According to PBEsol, CdPbO₃ in No. 167 has a computed VBM–CBM gap of 0.00 eV.
According to HSE06@PBE, Zn2SSe in P3m1 (-1% biaxial strain in the (0001) plane) has a computed VBM–CBM gap of 2.64 eV.
According to PBEsol, HfZr3N4 in I4/mmm has a computed VBM–CBM gap of 0.00 eV.
According to PBEsol, TaTiRh₆ in No. 225 has a computed VBM–CBM gap of 0.00 eV.
At the LDA level, Nb in No. 229 (under biaxial strain of -0.75% in the (001) plane) shows a computed VBM–CBM gap of 0.00 eV. Experiment gives unstrained Nb (Im-3m) a band gap of 0 eV (a metal, no gap).
At the HSE06@PBE level, rock-salt MgSe in Fm-3m (-1.5% uniaxial strain along [110]) shows a computed VBM–CBM gap of 2.65 eV. Measurements on unstrained MgSe (zinc blende, F-43m) find a band gap of 4.05 eV (300 K).
According to PBEsol, Sr₃MgO₄ in No. 221 has a computed VBM–CBM gap of 2.12 eV.
At the PBE level, Al₂NP in No. 26 shows a computed VBM–CBM gap of 0.56 eV.
According to PBE, TiNbMoRu in F-43m has a computed VBM–CBM gap of 0.00 eV.
According to PBE, rock-salt MgS (under biaxial strain of -1% in the (001) plane) has a computed VBM–CBM gap of 2.78 eV.
At the optB88-vdW level, YPS4 in I-4 (on the lattice of InPS4) shows a computed VBM–CBM gap of 2.04 eV.
At the GLLB-SC level, antifluorite Li₂Se shows a computed VBM–CBM gap of 5.25 eV.
At the LDA level, hcp Ru in P63/mmc (at 9 GPa) shows a computed VBM–CBM gap of 0.00 eV. Measurements on Ru (hexagonal, P63/mmc) at ambient pressure find a band gap of 0 eV (a metal, no gap).
According to vdW-DF, ZnSiN₂ in No. 160 (+1.5% biaxial strain in (0001), no Poisson relaxation) has a computed VBM–CBM gap of 0.50 eV.
According to HSE06, cubic AlSb (uniaxial [110] strain of +1.5%) has a computed VBM–CBM gap of 1.69 eV. When unstrained AlSb (zincblende, F-43m) is measured, the band gap is 1.63 eV.
According to LDA, ZrTi₂N₃ in No. 164 has a computed VBM–CBM gap of 0.00 eV.
According to WC, rock-salt NaBr (uniaxial [001] strain of +1%) has a computed VBM–CBM gap of 4.02 eV. Experiment gives unstrained NaBr (NaCl structure, Fm-3m) a band gap of 7.5 eV.
According to HSE06@PBE, B3 ZnO has a computed VBM–CBM gap of 2.45 eV. When ZnO (F-43m) is measured, the band gap is 3.27 eV (zinc blende).
At the HSE06 level, KLiSe in No. 129 (+1.5% biaxial strain in (110), no Poisson relaxation) shows a computed VBM–CBM gap of 3.52 eV.
According to PBEsol, ScAuGe in No. 186 (under biaxial strain of +0.5% in the (0001) plane) has a computed VBM–CBM gap of 0.00 eV.
At the LDA level, VNbC in P3m1 (on the lattice of TaNbC) shows a computed VBM–CBM gap of 0.00 eV.
At the PBE level, ordered Sc₀.₅Al₀.₅N in No. 160 (with the lattice vectors of GaAlN₂) shows a computed VBM–CBM gap of 3.02 eV.
At the PBEsol level, AgInTe₂ chalcopyrite (remark: doubtful: the gap is so narrow that the bands may be crossed or inverted) shows a computed VBM–CBM gap of 0.08 eV. Experimentally, it has a band gap of 0.96 eV.
According to PBEsol, RuMoN in No. 119 has a computed VBM–CBM gap of 0.00 eV.